compound & space group & case & method & remark & result & observed \\
\hline
vacancy-ordered double perovskite cesium tin(IV) iodide & - & - & r²SCANh & - & calculated band gap 1.03 eV & - \\
ceria (CeO2) & - & - & r²SCANh & - & electronic permittivity 6.14 & electronic permittivity 5.31 (fluorite) \\
celestine (strontium sulfate) & - & geometry optimized with r2SCAN & r²SCAN with independent particles and G0W0's gap, where absorption reaches 1 per μm & by direct transitions alone, 0.74 eV above the indirect gap & calculated optical gap 10.38 eV & - \\
CaTe2O5 & P21/c & - & r²SCAN0 & - & lattice constant a 9.426 Å; lattice constant b 5.718 Å; lattice constant c 11.021 Å; cell angle β 114.68 degrees & - \\
α-AgGaO2 & R-3m & - & AM05 & - & volume 12.0 Å³ per atom & AgGaO2 (Pna21): volume 13.59 Å³/atom (293 K, diffraction) \\
orthorhombic cesium sulfate & - & - & r²SCAN & - & volume 20.3 Å³ per atom & volume 20.13 Å³/atom (diffraction) \\
CsTi3Bi5 intermetallic & P6/mmm & - & PBE, Reuss's bound, as under hydrostatic pressure & - & bulk modulus 15 GPa & - \\
Cd4As2I3 & Pa-3 & - & revPBE & - & volume 34.1 Å³ per atom & volume 30.46 Å³/atom (diffraction) \\
CsCl-type cesium bromide & Pm-3m & - & revPBE & - & energy of formation -1.73 eV per atom & formation enthalpy -94.3 kcal/mol (CsCl type, 298 K) \\
Pb2NbO2(SeO3)2Cl & P21 & on the r2SCAN structure & mTASK & - & calculated band gap 3.42 eV & Pb2NbO2(SeO3)2Cl (monoclinic): band gap 3.67 eV \\
cubic elpasolite Cs2KMnF6 & - & - & optB88-vdW & - & volume 18.4 Å³ per atom & - \\
cubic double perovskite barium zinc tungstate & - & - & B3LYP & - & static permittivity 48.0 & static permittivity 29.1 (ceramic, at 6.8 GHz, sintered at 1330 C) \\
B2 ScPt & Pm-3m & - & GGA-PBE & - & volume 18.0 Å³ per atom & volume 17.45 Å³/atom (diffraction) \\
Sb2O3 & Fd-3m & - & r²SCAN0 & - & volume 17.9 Å³ per atom & volume 17.10 Å³/atom (diffraction) \\
cubic perovskite potassium niobate & - & - & HSE06+D3 & - & bulk modulus 212 GPa & KNbO3 (Amm2): bulk modulus 142 GPa (high-pressure X-ray diffraction) \\
Y5Sn3 intermetallic & P63/mcm & - & r²SCAN+rVV10 & - & volume 28.3 Å³ per atom & volume 28.03 Å³/atom (diffraction) \\
rhombohedral lithium niobate & R3c & - & HSE06+D3 & - & lattice constant a 5.066 Å; lattice constant c 13.716 Å & a = 5.148 Å (trigonal, single crystal) \\
ZrSnS3 & Pnma & - & revPBE & it relaxed far from the starting structure & energy of formation -1.10 eV per atom & - \\
BiCu3S3 & P212121 & - & HSE & - & calculated least direct gap 1.83 eV & BiCu3S3 (P212121): smallest direct gap 1.18 eV (film, 80 K, optical absorption onset) \\
cerium osmium phosphide CeOs4P12 & Im-3 & - & rVV10 & - & volume 16.2 Å³ per atom & - \\
orthorhombic Fe7C3 & Pnma & - & GGA-PBEsol & - & net moment 1.10 μB per atom & - \\
rocksalt lithium hydride & - & - & revPBE & - & elastic constant C33 74.4 GPa; elastic constant C44 46.6 GPa; elastic constant C66 46.6 GPa & C44 46.37 GPa (B1, single crystal, 298 K) \\
B2 nickel monoaluminide & Pm-3m & - & r²SCAN+D4 & - & energy of formation -0.69 eV per atom & formation enthalpy -118.5 kJ/mol (β) \\
CaC2-type barium peroxide & - & - & r²SCAN+rVV10 & - & calculated band gap 2.63 eV & - \\